First-principles data

At the DFT (PBE) level, the (100) surface of Ca2CuO2Cl2 (I4/mmm) (7.7 Å film) shows a work function of 5.0 eV.
At the DFT (r2SCAN) level, a (10-10) film of TaN (about 8 Å thick, with Zr for the outermost Ta) shows a work function of 3.7 eV.
At the DFT-LDA level, a sheet of NbWSe4 (Cm) (2 layers) shows a work function of 5.7 eV.
At the DFT-LDA level, the LiPd₂Cu (110) surface (Fm-3m, no. 225) (4.2 Å film) shows a work function of 4.7 eV.
According to DFT (PBEsol), the (010) surface of AuCuSn2 (Pnnm) (3.6 Å film) has a work function of 4.4 eV.
According to DFT (PBEsol), the HfZr₂NbN₄ (11-20) surface (P-6m2, no. 187) (7.7 Å film) has a work function of 3.9 eV.
At the DFT (PBE) level, the (111) surface of L12 Fe3Ga (Pm-3m) (8.3 Å film) shows a work function of 4.6 eV.
According to DFT (PBE), the (001) surface of In2B (Pnnm) (7.6 Å film) has a work function of 3.9 eV.
At the DFT (PBE) level, the TaRu₃ (111) surface (Pm-3m, no. 221) (4.5 Å film) shows a work function of 4.8 eV.
At the PBE+D3(BJ) level, a sheet of Hf₃S₂Se₂Te₂ (C2/m, no. 12) (2 layers) shows a work function of 4.9 eV.
At the DFT (PBEsol) level, the bcc Nb (110) surface (7.0 Å film) shows a work function of 4.7 eV. In the lab, it shows a work function of 4.63 eV ((110) face).
At the DFT (PBEsol) level, the (0001) surface of Ti (P6/mmm) (7.5 Å film) shows a work function of 3.8 eV. When Ti (P63/mmc) is measured, the work function is 4.6 eV ((0001) face).
According to DFT (PBE), the NbW₂CrP₂ (110) surface (P4mm, no. 99) (4.5 Å film) (remark: doubtful) has a work function of 4.6 eV.
According to DFT (r2SCAN), the ZrTiSi₂ (010) surface (P2₁/m, no. 11) (3.7 Å film) has a work function of 4.0 eV.
At the DFT (r2SCAN) level, the (110) surface of NiSi2 (Fm-3m) (15.2 Å film) shows a work function of 4.6 eV. In the lab, NiSi2 (Fm-3m) shows a work function of 5.03 eV.
At the DFT (PBEsol) level, a (111) film of Fe (about 7 Å thick) shows a work function of 4.1 eV.
At the DFT (r2SCAN) level, a sheet of 6R-TaSe₂ (1 layer) shows a work function of 4.7 eV. Experiment gives TaSe2 (P63/mmc) a work function of 5.5 eV (film, 4 layers, in-situ ultraviolet photoemission).
According to r2SCAN+rVV10, the Re₃Ir (100) surface (I4/mmm, no. 139) (7.7 Å film) has a work function of 5.0 eV.
According to PBEsol+D3(BJ), the dhcp Al (0001) surface (11.8 Å film) has a work function of 4.1 eV. When Al (Fm-3m) is measured, the work function is 4.25 eV (approximate value).
At the DFT (PBEsol) level, the Cu₅Zn₂ (11-20) surface (R-3m, no. 166) (6.6 Å film) shows a work function of 3.9 eV.
At the DFT (PBEsol) level, the (11-20) surface of NiZnSn2 (P-3m1) (8.3 Å film) shows a work function of 4.5 eV.
At the DFT (PBEsol) level, the rocksalt ZnO (110) surface (9.1 Å film) shows a work function of 5.2 eV. In the lab, ZnO (P63mc) shows a work function of 4.45 eV (bulk, approximate).
According to DFT (PBE), the HfZr₂CN₂ (001) surface (Immm, no. 71) (4.9 Å film) has a work function of 2.6 eV.
According to DFT (PBE), a (111) film of MnNi3 (about 8 Å thick, with Co for the outermost Ni) has a work function of 5.0 eV.